When TaFeSb (P63mc, hexagonal) is calculated with HSE06 hybrid DFT, the calculated band gap is 0.00 eV. In the lab, TaFeSb (F-43m) shows a band gap of 0.53 eV (room-temperature FTIR reflectance).
We ran r2SCAN meta-GGA on Li8Ca3MgF16 (I4/mmm, tetragonal) and found that its calculated band gap is 7.24 eV.